Calculated properties

Compound, Symmetry, System, experiment, Theory, Remark, Result
NbZrO4, #115, biaxially strained by -1% in the (110) plane, -, DFT (PBE), -, average volume per atom 11.0 Å^3/atom
Zr3TiO8, Amm2, -, -, optB88-vdW, -, calculated band gap Eg 2.69 eV
CLYC (Cs2LiYCl6), -, -, -, r2SCAN meta-GGA, -, static dielectric constant κ 9.4
Re3Mn3In2C2, #115, "-4.5% (001) biaxial strain, out-of-plane dimension fixed", -, DFT (PBEsol), not the ground state, "near-Fermi-level density of states (DOS, window half-width ≈ 0.2 eV) 0.856 states/eV per atom; near-EF spin polarization -0.09 %; largest single-site spin moment (m_max) 1.525 μ_B; strain energy per atom 110.7 meV atom⁻¹; ⟨σ∥⟩ (tension positive) -33.84 GPa"
Ce2SnPbO6, R3, +1% biaxial strain in the (0001) plane, -, DFT (PBE), -, calculated lowest direct band-gap energy E_dir 1.491 eV
CrTi3ZrN5, #107, biaxially strained by -1.6% in the (001) plane, -, PET-OMat-S (machine-learned potential), -, average volume per atom 9.9 Å^3/atom
CdAl4O7, #15, +2.4% strain applied along the [100] axis, -, DFT (PBEsol), -, strain energy per atom 2.258 meV atom⁻¹; uniaxial stress (tension positive) 2.519 GPa
Mn5Si3, #193, -1% strain applied along the [11-20] axis, unstrained Mn5Si3 (P63/mcm): volume = 12.44 Å³/atom (diffraction), DFT-LDA, -, average volume per atom 10.5 Å^3/atom
Sc4IrPtGa2, R-3m, -0.8% biaxial strain in the (0001) plane, -, DFT (PBEsol), -, strain along the (0001) plane normal 0.645 %
WC-type ZrTe, -, biaxially strained by +0.75% in the (0001) plane, unstrained ZrTe (P-6m2): volume = 23.68 Å³/atom (diffraction), DFT (PBE), -, average volume per atom 24.3 Å^3/atom
PbBi, #12, -, -, DFT (PBE), -, E_f 0.09 eV/atom
B3 MgSe, -, -, -, DFT (PBEsol), without LO-TO splitting, highest phonon wavenumber at q = 0 (without LO–TO splitting) 271 cm^-1
SnPbO2, #99, biaxially strained by -4.5% in the (001) plane, -, PBE+D3(BJ), -, unit-cell parameter a 3.742 Å; unit-cell parameter c 5.103 Å; ρ 8.316 g/cc; average distance from each atom to its closest neighbor 2.212 Å; d_min(Sn–first shell) 2.173 Å; longest Sn bond length in the first coordination shell 2.173 Å
TmCoSi, #62, -, -, DFT (PBE), -, average volume per atom 16.2 Å^3/atom
MnFeNi2, #25, "-3.6% strain along [100], no Poisson relaxation", -, MACE-MPA-0 (machine-learned potential), -, strain energy per atom 12.71 meV atom⁻¹; uniaxial stress (tension positive) -10.08 GPa
MnFe3, #123, biaxially strained by +2% in the (110) plane, -, MEAM (force field), -, strain energy per atom 6.452 meV atom⁻¹; ⟨σ∥⟩ (tension positive) 4.329 GPa
CdMnTiO4, #74, -, -, PBE+U, -, average volume per atom 12.8 Å^3/atom
PdCl2, #58, keeping the CrCl2 lattice, -, DFT-LDA, -, "near-Fermi-level density of states (DOS, window half-width ≈ 0.4 eV) 0.470 states/eV per atom"
InGaO3, #161, biaxially strained by -1.5% in the (0001) plane, -, GLLB-SC, doubtful, hole effective mass (harmonic mean over directions) 1.735 m_e
CuSn3O4, #99, -, -, PBE+D3(BJ), not the ground state, magnetic moment per atom 0.10 Bohr magnetons per atom
Mg7PbSe6Te2, #38, -, -, PBE0@PBE, -, calculated lowest direct band-gap energy E_dir 3.301 eV
ordered GaTe0.5Se0.25S0.25, -, freestanding sheet, -, DFT-LDA, doubtful, E_vac − E_VBM 5.68 eV
AgAu3Cu2Sn2, #6, "+3% (001) biaxial strain, out-of-plane dimension fixed", -, DFT (PBE), -, "near-Fermi-level density of states (DOS, window half-width ≈ 0.2 eV) 0.327 states/eV per atom; strain energy per atom 18.66 meV atom⁻¹; ⟨σ∥⟩ (tension positive) 5.038 GPa"
Pt3PdGe4, #6, -2% strain applied along the [010] axis, -, PET-OMAD-S (machine-learned potential), -, average volume per atom 16.0 Å^3/atom
InGaPAs, P3m1, "-3% uniaxial strain along [0001], other dimensions held", -, DFT (PBE), -, average distance from each atom to its closest neighbor 2.436 Å; d_min(In–first shell) 2.532 Å; longest In bond length in the first coordination shell 2.624 Å
ordered Ga0.25In0.25Al0.5N, #10, -, -, DFT (PBEsol), -, bulk elastic modulus 228 GPa
CrNiHgZn, #99, 8 GPa, -, SevenNet-l3i5 (machine-learned potential), -, average volume per atom 14.0 Å^3/atom
anti-rutile Ti2N, -, biaxially strained by -2.4% in the (001) plane, unstrained Ti2N (P42/mnm): volume = 12.37 Å³/atom (diffraction), r2SCAN meta-GGA, -, average volume per atom 11.9 Å^3/atom
TiCoSi, #62, "+3% strain along [010], no Poisson relaxation", -, optB88-vdW, -, "near-Fermi-level density of states (DOS, window half-width ≈ 0.4 eV) 0.840 states/eV per atom"
Ag7In3, #156, -1.6% strain applied along the [0001] axis, -, LDA (VWN), -, "near-Fermi-level density of states (DOS, window half-width ≈ 0.2 eV) 0.354 states/eV per atom"
Mn2Co4GaGe, #166, -, -, r2SCAN meta-GGA, -, "near-Fermi-level density of states (DOS, window half-width ≈ 0.2 eV) 0.426 states/eV per atom; near-EF spin polarization 58.51 %; largest single-site spin moment (m_max) 3.005 μ_B"
Au4BN2Cl, #123, -, -, PET-OMat-S (machine-learned potential), without LO-TO splitting, highest phonon wavenumber at q = 0 (without LO–TO splitting) 1412 cm^-1